First-principles data

- CuSr₂O₂Cl (space group #166), on the lattice of Sr2CuO2Br: HSE06 hybrid DFT calculated minimum direct band gap 4.347 eV
- Li₅PS (space group #123), +1.6% uniaxial strain along [001]: DSH calculated minimum direct band gap 3.430 eV
- Sc₂PBi (space group #194): r2SCAN meta-GGA volume per atom 22.6 A^3/atom
- SrAg2SiSTe3 (space group Cm): BEEF-vdW directional harmonic mean hole mass ⟨1/m_h*⟩⁻¹ 0.608 m_0
- Cd₃MgSeTe₃ (space group #160): r²SCAN+D4 directional harmonic mean hole mass ⟨1/m_h*⟩⁻¹ 0.279 m_0
- Mg₄Se₃Te (space group #8), +1% uniaxial strain along [010], other dimensions held: HSE06 hybrid DFT calculated minimum direct band gap 2.940 eV
- AlInCaCl₄F₂ (space group #5): r2SCAN meta-GGA ρ_calc 2.702 g/cm3, mean nearest-neighbour distance 2.234 angstrom, unit-cell parameter a 5.885 angstrom, b lattice parameter 11.22 angstrom, cell length c 6.854 angstrom, lattice parameter β (conventional cell) 101.0 degrees
- MnIrGa (space group I4mm), on the lattice of MnCoGa: GGA-PBEsol (remark: without LO-TO splitting) highest Γ-point phonon frequency 294 cm-1
- CdMgO₂ (space group #166): HSE06+BSE refractive index at λ = 589 nm from the Bethe–Salpeter equation 2.183
- Cu₂AuBa₂ (space group #166): PET-MAD-S 1.6 (machine-learned potential) (remark: without LO-TO splitting) highest Γ-point phonon frequency 165 cm-1
- Si6Ge5C (space group P31m): mBEEF E_mix (ref. SiC and SiGe, both P63mc) 121.0 meV/atom
- Ru₂YGeAs (space group #107): GGA-PBEsol enthalpy of formation -0.74 eV atom⁻¹
- silicon diselenide (SiSe₂) (space group #140): r²SCAN+D3(BJ) volume per atom 30.1 A^3/atom [measured: SiSe2 (Ibam): volume 28.28 Å³/atom (diffraction)]
- Sr₃BaO₄ (space group #65): DD-r²SCANH calculated minimum direct band gap 5.185 eV
- AlB (space group #166): r²SCAN-L density of electronic states g(E) within roughly 0.2 eV on either side of the Fermi level 0.193 states/eV per atom, ⟨v_F⟩ 12.95 10⁵ m/s, free-carrier plasma energy averaged over all directions 9.567 eV, free-carrier plasma energy in the ab plane 9.785 eV, c-axis Drude plasma frequency 9.116 eV, orientationally averaged ρλ figure of merit 7.630 10⁻¹⁶ Ω m²
- Tl₂SBr₆ (space group #225): r2SCAN meta-GGA highest phonon frequency at q = 0 for the cell used in the calculation 294.6 cm-1
- LiIrBi2O6 (space group R3), -3.6% biaxial strain in the (11-20) plane, other dimensions held: mBEEF density of electronic states g(E) within roughly 0.2 eV on either side of the Fermi level 0.447 states/eV per atom
- NbMoSSe3 (space group P3m1): rVV10 (remark: without LO-TO splitting) highest Γ-point phonon frequency 392 cm-1
- ReVP₂ (space group #164): PET-OMat-S (machine-learned potential) lowest Γ-point phonon frequency excluding acoustic modes (imaginary reported as negative) 164.5 cm-1
- Hf3InN (space group Cmcm): HSE06 hybrid DFT enthalpy of formation -0.91 eV atom⁻¹
- B1 aluminum nitride: GGA-PBEsol polycrystalline longitudinal sound velocity 11.74 km s⁻¹, transverse sound velocity v_t of the polycrystalline aggregate 7.439 km s⁻¹, Θ_D (elastic) 1203 K [measured: AlN (P63mc): transverse speed of sound 6360 m/s, Debye temperature 1150 K (298 K); AlN (wurtzite, P63mc): longitudinal speed of sound 10127 m/s, or 10.127 km/s]
- PdNiTe4 (space group P2/m), +6.75% shear strain between [001] and [010]: HSE06+D3(BJ) (remark: without LO-TO splitting) highest Γ-point phonon frequency 238 cm-1
- WMo₅ (space group #12): r2SCAN meta-GGA calculated band gap E_g 0.00 eV
- LaKPo₂ (space group #194): HSE06 hybrid DFT conduction-band effective mass 0.50 m_0
- Zn₂Mg₃Se₅ (space group #119), +3% uniaxial strain along [110], other dimensions held: GGA-PBEsol strain energy 4.618 meV/atom, uniaxial stress (+ tensile, − compressive) 1.992 GPa
- Pd₂Nb (space group #71), at 4 GPa: r2SCAN meta-GGA lowest Γ-point phonon frequency excluding acoustic modes (imaginary reported as negative) 138.3 cm-1
- PbMnLa (space group #129): GGA-PBEsol (remark: not the ground state) lowest Γ-point phonon frequency excluding acoustic modes (imaginary reported as negative) 32.03 cm-1
- GaNaS₂ (space group #164): HSE06 hybrid DFT calculated minimum direct band gap 2.987 eV
- PbTa₃ (space group #65): SevenNet-0 (machine-learned potential) (remark: doubtful) volume per atom 19.3 A^3/atom
- Tl2CdZnF6 (space group P4/mmm), at 2 GPa: r2SCAN meta-GGA (remark: without LO-TO splitting) highest Γ-point phonon frequency 521 cm-1
- AlGaScN₃ (space group #44): GGA-PBEsol compression modulus 227 GPa
- MgMnNi4Au2N2 (space group I4/mmm), -3% biaxial strain in the (100) plane: HSE03 (remark: not the ground state) magnetic moment 0.57 μB/atom